Simulation summary

Compound & Space group & Case & Theory & Remark & Result & measured \\
\hline
SnIn2Br2I2 & C2/m & - & PBEsol & doubtful & average high-frequency dielectric constant 8.147; directionally averaged long-wavelength refractive index 2.854 & - \\
GaAuS2 & R-3m & - & AK13 & - & average high-frequency dielectric constant 7.016; directionally averaged long-wavelength refractive index 2.649 & - \\
pyrite TiO2 & - & - & r²SCAN+D3(BJ)-ATM & - & average high-frequency dielectric constant 8.595; directionally averaged long-wavelength refractive index 2.932; birefringence Δn (n_e − n_o) 0.000 & TiO2 (P42/mnm): electronic permittivity 6.34 (average over crystal directions); TiO2 (phase not stated): refractive index 2.72 (powder, at 589 nm, pigment); TiO2 (rutile, P42/mnm): size of the birefringence 0.287 (visible) \\
Mg2Se3O & P21 & lattice parameters set to Mg2S3O values & PBEsol & doubtful & average high-frequency dielectric constant 10.07; directionally averaged long-wavelength refractive index 3.174 & - \\
CsNa2CuS2 & I4/mmm & - & r²SCAN+D4 & - & average high-frequency dielectric constant 3.517; directionally averaged long-wavelength refractive index 1.875; birefringence Δn (n_e − n_o) 0.145 & - \\
CsRb3AuI2Cl & Pm & - & PBEsol & - & average high-frequency dielectric constant 3.012; directionally averaged long-wavelength refractive index 1.735 & - \\
GaAl4P5 & I-4 & - & r²SCAN & - & average high-frequency dielectric constant 7.702; directionally averaged long-wavelength refractive index 2.775 & - \\
Zn3Ca2Se5 & R3m & - & r²SCAN & - & average high-frequency dielectric constant 5.278; directionally averaged long-wavelength refractive index 2.297 & - \\
GaCs4I5 & I4 & - & r²SCAN & - & average high-frequency dielectric constant 2.987; directionally averaged long-wavelength refractive index 1.728; birefringence Δn (n_e − n_o) -0.031 & - \\
zinc-blende ZnS & - & - & AK13 & - & average high-frequency dielectric constant 4.798; directionally averaged long-wavelength refractive index 2.191; birefringence Δn (n_e − n_o) 0.000 & electronic permittivity 5.1 (zinc blende), refractive index 2.26 (zincblende, at 3000 nm); ZnS (wurtzite, P63mc): size of the birefringence 0.02 \\
Sc2SeS2 & Fdd2 & - & PBEsol & doubtful & average high-frequency dielectric constant 9.310; directionally averaged long-wavelength refractive index 3.051 & - \\
PdRb2SeS & C2/m & - & r²SCAN & - & average high-frequency dielectric constant 5.411; directionally averaged long-wavelength refractive index 2.326 & - \\